Computed values

- KMnSe2 [I-4m2]: r2SCAN+SOC density of states within about 0.2 eV of the Fermi level 0.394 states/eV per atom, largest spin moment on one atom 4.055 μB, largest orbital moment on one atom, in size 0.024 μB
- Mg2CuGaS4 [I-42m]: DFT (LDA) hole mass (harmonic mean over directions) 0.718 m_e
- magnesium indium nitride (Mg6In2N) [Fm-3m, no. 225]: hybrid DFT (HSE06) bulk modulus 52 GPa
- Hg2GeO4 [Fddd, no. 70]: hybrid DFT (HSE06) computed band gap 2.48 eV
- Sr2ZnSbAs [Cmc21, no. 36]: PET-OMat-S+D3(BJ) (machine-learned potential) lowest optical phonon at the zone centre (negative if imaginary) 39.20 cm⁻¹, mean lattice thermal conductivity at 300 K 1.258 W/(m K), mean lattice thermal conductivity at 300 K with a single isotope of each element 1.265 W/(m K)
- Lu2ScBiO6 [R3]: DFT-PBEsol shear modulus (Hill average) 60.39 GPa, Young's modulus (Hill average) 159.9 GPa, elastic constant C11 262.8 GPa, elastic constant C12 140.1 GPa, elastic constant C13 106.0 GPa
- BaGe2 [P-3m1], on the lattice of BaSi2: MGGAC density of states within about 0.2 eV of the Fermi level 0.093 states/eV per atom
- Ba2CaSeO6 [Fm-3m, no. 225]: DFT-PBEsol static dielectric constant 16.5
- lanthanum cobalt indium boride (LaCo2In2B) [P4/mmm, no. 123]: optB88-vdW computed band gap 0.00 eV
- intermetallic ZrPtSn [P-62m, no. 189]: SevenNet-0 (machine-learned potential) (remark: doubtful: it relaxed to a cell whose proportions differ from the given one's by over 8%) formation energy -0.88 eV/atom
- tungsten vanadium tantalum carbide (WV2TaC4) [Pmm2, no. 25]: PET-OMAD-S (machine-learned potential) (remark: without LO-TO splitting) highest zone-center phonon frequency 700 cm-1
- Ba2CuZnAl2 [P-6m2]: optB88-vdW computed band gap 0.00 eV
- titanium oxide (TiO2) [C2/m, no. 12]: r2SCAN+rVV10+SOC volume 11.6 Å³/atom; vs measured: TiO2 (P42/mnm): volume = 10.38 Å³/atom (diffraction)
- zinc blende CdTe: MACE-MPA-0 (machine-learned potential) (remark: without LO-TO splitting) highest zone-center phonon frequency 124 cm-1; vs measured: highest zone-centre phonon = 141 cm⁻¹ (Raman scattering)
- Cu2HgBrCl2I [P1]: hybrid DFT (HSE06) longest distance from Cl to its first shell of neighbours 2.350 Å
- intermetallic TaNbCrRu [P4mm, no. 99]: MACE-MPA-0 (machine-learned potential) (remark: without LO-TO splitting) highest zone-center phonon frequency 244 cm-1
- intermetallic SrAu2AlSn [Imm2, no. 44]: hybrid DFT (HSE06) volume 23.4 Å³/atom
- ZrFe4Co [R3m]: DFT-PBEsol net magnetic moment 1.62 μB/atom
- tin selenide (Sn3Se2) [I4/mmm, no. 139]: r2SCAN+rVV10 density of states within about 0.2 eV of the Fermi level 0.321 states/eV per atom
- cadmium tin oxide (CdSnO3) [P21/m, no. 11], -2.25% uniaxial strain along [010], other dimensions held: DFT-PBEsol lowest optical phonon at the zone centre (negative if imaginary) 52.26 cm⁻¹
- intermetallic Nb3Co4Cu [I4/mmm, no. 139], on the lattice of Nb3Ru4Cu: MACE-MPA-0 (machine-learned potential) (remark: without LO-TO splitting) highest zone-center phonon frequency 180 cm-1
- Sn5SeTe4 [R-3m, no. 166]: DFT-PBEsol (remark: without LO-TO splitting) highest zone-center phonon frequency 140 cm-1
- cobalt germanide (CoGe2) [Pnnm, no. 58], on the lattice of IrGe2: DFT (LDA) net magnetic moment 0.00 μB/atom
- molybdenum indium oxide (MoInO4) [Cmmm, no. 65]: DFT-PBEsol (remark: without LO-TO splitting) highest zone-center phonon frequency 775 cm-1